When Cu (Fm-3m) is measured, the band gap is 0 eV (a metal, no gap). At the LDA (VWN) level, Cu [Fm-3m] shows a computed energy gap of 0.0 eV. At the PET-OMat-S (machine-learned potential) level, tetragonal TiMn<sub>2</sub>Co<sub>4</sub>Sb [P4/mmm] (superlattice with 1/1 periodicity) shows a B<sub>0</sub> of 152 GPa.